formula; space group; system; functional; remark; magnetic moment [μB per atom]; experiment
cubic FeNi; Pm-3m; -; r2SCAN; -; 1.93; FeNi (alloy, Fm-3m): saturation moment per atom 1.64 μB (magnetic induction)
rhombohedral MnSe₃Sn; R3; +2% axial strain in the [0001] direction; PBEsol; -; 0.70; -
tetragonal CoFe₃MnNi₃; P-4m2; cell parameters taken from MnCoPt₃Ni₃; LDA; doubtful; 1.84; -
hexagonal InMnO₃; P6₃/mmc; (0001)-layered antiferromagnetic order; HSE03; -; 0.00; -